Simulation summary

Formula; Space group; Theory; Remark; Result; experimental value
hexagonal CrH; P6₃/mmc; BEEF-vdW; -; bulk modulus 244 GPa; bulk modulus = 248 GPa (298 K, DAC XRD compression)
Co3O4; Fd-3m; AM05; in its own antiferromagnetic order; magnetic moment 0.00 μB per atom; -
SmNbO4; C2/c; revPBE+D3; -; "lattice constant a 7.234 Å; lattice constant b 11.235 Å; lattice constant c 5.167 Å; cell angle β 131.95 degrees"; b = 11.18 Å (powder XRD, on the paper's own axes)
ZrSi2; Cmcm; BLYP; -; "elastic constant C33 241 GPa; elastic constant C44 81.4 GPa; elastic constant C66 83.5 GPa"; -